First-principles data

compound, space group, theory, DOS near E_F (about ±0.2 eV) [states/eV per atom], avg. Fermi velocity v_F [10⁵ m/s], spin polarization P close to the Fermi level [%], maximum spin magnetic moment on a single atom [Bohr magnetons], experiment
rhombohedral CuCl₂ (copper dichloride), R3̄m, PBE+D4, 1.118, 1.442, -97.22, 0.511, "CuCl2 (monoclinic layered, C2/m): ordered moment = 0.5 μB (for Cu, 2 K, neutron powder diffraction)"